| compound | space group | case | experimental value | method | remark | result |
|---|---|---|---|---|---|---|
| ZrSiO4 | F-43m | - | ZrSiO4 (I41/amd): volume 10.97 Å³/atom (diffraction) | PBE | - | volume 24 Å³/atom |
| HfSiC2 | R3m, no. 160 | - | - | PBEsol | doubtful | mean electronic relative permittivity 12.39; long-wavelength refractive index (mean over directions) 3.520 |
| Ba2ZrTiO6 (barium zirconium titanium oxide) | Fm-3m, no. 225 | uniaxially strained by +0.5% along [110] | - | rigid-ion Morse (force field) | - | lowest optical phonon at the zone centre (negative if imaginary) 119.5 cm⁻¹ |
| CuAlS2 | P63/mmc | on the lattice of CuGaS2 | unstrained CuAlS2 (I-42d): band gap 3.5 eV (optical absorption and thermoreflectance) | LDA | - | calculated smallest direct gap 1.498 eV |
| CdGe4Se2Te3 | I4mm, no. 107 | - | - | PET-OMat-S (machine-learned potential) | - | lowest optical phonon at the zone centre (negative if imaginary) -92.70 cm⁻¹ |
| GaAl2As3 (gallium aluminum arsenide) | P3m1, no. 156 | - | - | PET-OMat-S (machine-learned potential) | - | volume 24 Å³/atom |
| ZrSiC2 | P6_3mc, no. 186 | - | - | PET-MAD-S 1.6 (machine-learned potential) | - | volume 13 Å³/atom |
| BiSbTe3 | P2/m | +3% uniaxial strain along [010] | - | vdW-DF-cx | doubtful: the gap is so narrow that the bands may be crossed or inverted | calculated smallest direct gap 0.059 eV |
| GaN (gallium nitride) | P6_3/mmc, no. 194 | - | GaN (P63mc): density 6.095 g/cm³ | rev-vdW-DF2 | - | density 4.434 g/cm³; mean distance to the nearest neighbour 1.851 Å; lattice constant a 3.206 Å; mean distance from the Ga site to its 3 nearest neighbours 1.851 Å |
| rock-salt LiH | - | +3% [110] uniaxial strain, lateral dimensions fixed | - | MACE-MPA-0 (machine-learned potential) | - | lowest optical phonon at the zone centre (negative if imaginary) 612.6 cm⁻¹ |
| Ti2CN | Pmm2, no. 25 | uniaxially strained by -0.8% along [010] | - | PET-OMat-S (machine-learned potential) | - | volume 10 Å³/atom |
| AlB2-type HoB2 | - | ε_biax = -1% in the (0001) plane | - | PBE | doubtful | density of states within about 0.2 eV of the Fermi level 0.751 states/eV per atom; spin polarisation near the Fermi level -48.21 % |
| Cs4Rb2Fe2O5 (cesium rubidium iron oxide) | C2/m, no. 12 | - | - | PBE+U | - | largest spin moment on one atom 3.650 μB |
| Zn3S2Te | I-4m2, no. 119 | ε_biax = -4.5% in the (001) plane | - | LDA | - | energy relative to the unstrained cell 24.94 meV/atom; mean in-plane stress, positive in tension -4.416 GPa |
| Hg2SSe | P3m1 | - | - | PET-OMAD-S (machine-learned potential) | - | bulk modulus 54 GPa |
| WMoS2Se2 | P3m1, no. 156 | ε_biax = +1% in the (0001) plane | WMoS2Se2 (alloy, P63/mmc): optical gap 1.74 eV (nanostructure, UV-Vis absorbance) | r2SCAN+rVV10 | - | calculated smallest direct gap 0.947 eV |
| Al2PAs | R3m, no. 160 | - | - | GW (G0W0@PBE) | - | calculated band gap 2.1 eV |
| Cu2InAlSe4 (copper indium aluminum selenide) | I-4, no. 82 | uniaxially strained by -1.5% along [100] | - | PBEsol | - | volume 23 Å³/atom |
| InBSb2 | P-4m2, no. 115 | ε_biax = -1% in the (001) plane | - | PBE | - | lattice constant a 4.069 Å; lattice constant c 6.317 Å; density 5.861 g/cm³; mean distance to the nearest neighbour 2.487 Å; shortest distance from Sb to its first shell of neighbours 2.384 Å; longest distance from Sb to its first shell of neighbours 2.384 Å |
| ZnSiN2 | P3m1, no. 156 | at 3 GPa | - | PBE | - | lattice constant a 3.058 Å; lattice constant c 5.238 Å; density 4.756 g/cm³; mean distance to the nearest neighbour 1.788 Å; shortest distance from Zn to its first shell of neighbours 1.948 Å; longest distance from Zn to its first shell of neighbours 2.095 Å |
| Ti3Al3C5 | P63/mmc | - | - | PBEsol | - | calculated band gap 0.0 eV |
| SnGeCS | R3m, no. 160 | at 16 GPa | - | PBEsol | - | density of states within about 0.2 eV of the Fermi level 0.180 states/eV per atom |
| Hg4S2SeTe | P3m1, no. 156 | in the Cd4S2SeTe lattice | - | HSE06 | - | calculated band gap 0.0 eV |
| MgMnO2 (magnesium manganese oxide) | C2/m, no. 12 | in the CdMnO2 lattice | - | BLYP | - | largest spin moment on one atom 4.577 μB |